Simulation summary

compound  space group  system  method  result  experiment
Al3PSb2  I-4m2  -  PET-OMat-S (machine-learned potential)  mean lattice thermal conductivity at 300 K 22.70 W/(m K); lattice thermal conductivity across the c axis at 300 K 25.43 W/(m K); mean lattice thermal conductivity at 300 K with a single isotope of each element 23.06 W/(m K)  -
BeZn3Te4  P-43m, cubic  -  r²SCAN  mean lattice thermal conductivity at 300 K 15.57 W/(m K); mean lattice thermal conductivity at 300 K with a single isotope of each element 16.57 W/(m K)  -
ScInAl2N4  R-3m, rhombohedral  at 10 GPa  PET-OMat-S+D3(BJ) (machine-learned potential)  mean lattice thermal conductivity at 300 K 18.76 W/(m K); lattice thermal conductivity across the c axis at 300 K 21.17 W/(m K); lattice thermal conductivity along the c axis at 300 K 13.96 W/(m K); mean lattice thermal conductivity at 300 K with a single isotope of each element 18.78 W/(m K)  -
Al3PAs2  Imm2, orthorhombic  at 4 GPa  PET-OMat-S (machine-learned potential)  mean lattice thermal conductivity at 300 K 44.69 W/(m K); mean lattice thermal conductivity at 300 K with a single isotope of each element 44.69 W/(m K)  -
scheelite-type BaMoO4  I41/a  -  PBEsol  mean lattice thermal conductivity at 300 K 2.294 W/(m K); lattice thermal conductivity across the c axis at 300 K 2.415 W/(m K); lattice thermal conductivity along the c axis at 300 K 2.053 W/(m K); mean lattice thermal conductivity at 300 K with a single isotope of each element 2.309 W/(m K)  -
Li2O  P42/mnm  +1% biaxial strain in the (001) plane  PET-OMAD-S (machine-learned potential)  mean lattice thermal conductivity at 300 K 17.00 W/(m K); lattice thermal conductivity across the c axis at 300 K 13.14 W/(m K); lattice thermal conductivity along the c axis at 300 K 24.72 W/(m K); mean lattice thermal conductivity at 300 K with a single isotope of each element 17.46 W/(m K)  -
half-Heusler YNiSb  -  -2.4% biaxial strain in the (001) plane  PET-MAD-S 1.6+D3(BJ) (machine-learned potential)  mean lattice thermal conductivity at 300 K 9.828 W/(m K); lattice thermal conductivity across the c axis at 300 K 10.35 W/(m K); lattice thermal conductivity along the c axis at 300 K 8.779 W/(m K); mean lattice thermal conductivity at 300 K with a single isotope of each element 10.07 W/(m K)  unstrained YNiSb (F-43m): thermal conductivity 2.3 W/(m K) (300 K, lattice part)
perovskite KMgF3  Pm-3m, cubic  +3.38% shear strain between [001] and [110]  PET-MAD-S 1.6 (machine-learned potential)  mean lattice thermal conductivity at 300 K 7.629 W/(m K); mean lattice thermal conductivity at 300 K with a single isotope of each element 7.702 W/(m K)  unstrained KMgF3 (Pm-3m): thermal conductivity 10 W/(m K) (295 K)